KBSe₂ [Fddd, No. 70], compare: mixture by RPBE against the same mixture => E_RPBE(compound) − E_RPBE(competing-phase mixture) 47 meV/atom
GaBF₄ [Pbcn, No. 60] by G0W0 with the Bethe-Salpeter equation (from r2SCAN) => G0W0-BSE energy of the first direct exciton 7.37 eV, calculated excitonic binding energy entering the optical bandgap 1.35 eV
Rh₅Zn₂GaB₂ (rhodium zinc gallium boride) [P4/mbm, No. 127] by a learned potential, Reuss's bound at 300 K, on a structure that the potential relaxed and DFT didn't => bulk modulus in the Reuss approximation at 300 K computed with a machine-learned force field 208.8 GPa
intermetallic MgCuGa [P4/nmm, No. 129] by DFT (r2SCAN) => density 5.26 g/cc, crystal binding energy relative to isolated atoms 2.95 eV atom⁻¹, DOS at the Fermi level 0.375 per eV per atom
Mg(SCN)₂ [C2/m, No. 12] by r2SCAN+rVV10 (remark: without LO-TO splitting) => highest-frequency Γ mode without LO–TO splitting 2191 cm⁻¹
Na₃MoO₄Cl [P4/nmm, No. 129] by r2SCAN, of the electrons alone, at long wavelengths => n 1.607, optical birefringence 0.003
Nb₃B₃C [Cmcm, No. 63] by DFT (r2SCAN) => mean atomic volume 10.5 Å3/atom [experiment: volume 10.47 Å³/atom (diffraction)]
SrCa₂I₆ (strontium calcium iodide) [C2/m, No. 12] by DD-r2SCANH with spin-orbit coupling => bandgap difference (lowest direct − fundamental, DD-r2SCANH) 0.25 eV
Ba₂NiSi (barium nickel silicide) [Pbcm, No. 57] by DFT (r2SCAN) (remark: the magnetic order is undecided) => largest local moment 0.24 μB, net magnetization 0.00 T, Fermi-level spin polarization magnitude 0.0 %, energy gain of the FM state over the most stable alternative spin configuration -3.9 meV per magnetic atom
La₃CuGeS₇ [P6₃, No. 173] by DFT (r2SCAN) => density 4.69 g/cc, E_hull (compound itself excluded from the hull) -59 meV/atom, crystal binding energy relative to isolated atoms 5.16 eV atom⁻¹
TcGe (technetium germanide) [P2₁3, No. 198] by DFT (PBEsol) => ρel-ph (T = 300 K, lowest-resistivity direction) 68.88 micro-ohm cm, resistivity anisotropy ρ_max/ρ_min 1.00, phonon-limited electrical resistivity at 77 K from the Ziman formula 10.02 micro-ohm cm, temperature coefficient of the phonon-limited resistivity at 300 K 0.37 % per K, Drude scattering time τ at 300 K 8.6 fs, PBEsol plasma energy 2.88 eV
Hf₂V₂AlC₂N [P6₃/mmc, No. 194] by DFT (r2SCAN) => density 8.96 g/cc, E_hull (compound itself excluded from the hull) 71 meV/atom, crystal binding energy relative to isolated atoms 6.71 eV atom⁻¹, DOS at the Fermi level 0.26 per eV per atom
YBr₃Cl₆ [R3̄, No. 148] by r2SCAN+rVV10 => density 2.90 g/cc, E_hull (compound itself excluded from the hull) 87 meV/atom, crystal binding energy relative to isolated atoms 2.74 eV atom⁻¹
Ba2InSbSe5 [Cmc21] by HSE06+D3 => calculated band-gap energy 1.50 eV [experiment: optical gap 1.92 eV (at an unstated temperature)]
Cs₂Ti₃O₇ (cesium titanium oxide) [C2/c, No. 15] by r2SCAN+rVV10 => net spin moment 0.00 μ_B/atom
intermetallic Rh₂IrPt₄Cu₂ [C2/m, No. 12] by r2SCAN+rVV10 => density 17.25 g/cc, crystal binding energy relative to isolated atoms 5.81 eV atom⁻¹, DOS at the Fermi level 1.165 per eV per atom